Simulation summary

| formula | space group | case | method | remark | result | experiment |
|---|---|---|---|---|---|---|
| 1:2 ordered perovskite barium magnesium niobate | - | at a pressure of 2.5 GPa | WC | - | direction-averaged hole mass mh (harmonic mean) 1.196 m_0 | - |
| InGa₂AlAs₄ | Cm | under uniaxial strain of -1.5% in the [001] direction | DFT (LDA) | - | d_max from As to its first coordination shell 2.599 angstrom; mean ε_trans 0.405 % | - |
| Si₅C₃Ge₂ | I-4m2 | under uniaxial strain of +2.4% in the [001] direction | DFT-PBEsol | - | DOS within ~0.2 eV of EF 0.235 states/eV per atom; uniaxial stress (tension positive) 3.922 GPa | - |
| ZrRuC | P-62m | - | PET-OMat-S (machine-learned potential) | - | formation energy from the elements -0.3 eV/atom | - |
| InAlN2 | P3m1 | - | DFT (r2SCAN) | - | electron band mass 0.17 m_0 | - |
| Li8GeO6 | R-3 | - | DFT-PBEsol | doubtful | direction-averaged hole mass mh (harmonic mean) 1.387 m_0 | - |
| Cd₂SeTe | P3m1 | - | Stillinger-Weber (force field) | - | Hill shear modulus 24.31 GPa; isotropic Young's modulus in the Voigt–Reuss–Hill (VRH) scheme 62.29 GPa; elastic modulus C11 80.78 GPa; elastic modulus C12 32.24 GPa; elastic modulus C13 28.69 GPa; elastic modulus C33 86.10 GPa | - |
| MgZnO₂ | P4/mmm | under uniaxial strain of +1% in the [100] direction | LDA (VWN) | - | calculated Eg^dir 3.067 eV | MgZnO2 (alloy, P63mc): band gap = 4.5 eV (film) |
| HfF₂I₂ | Cmmm | - | HSE06@PBE | - | calculated band gap 2.7 eV | - |
| LiZnPO4 | I-4 | +2% uniaxial strain along [001] | GW (G0W0 from PBE) | - | calculated Eg^dir 7.952 eV | - |
| Cu₆STe₅ | Pmm2 | +1.5% biaxial strain parallel to (001), zero out-of-plane strain | DFT (LDA) | - | DOS within ~0.4 eV of EF 0.506 states/eV per atom | - |
| SnWO5 | Pmc21 | -2% uniaxial strain along [001] | DFT (r2SCAN) | without LO-TO splitting | maximum zone-center phonon frequency (no LO-TO splitting) 1038 cm-1 | - |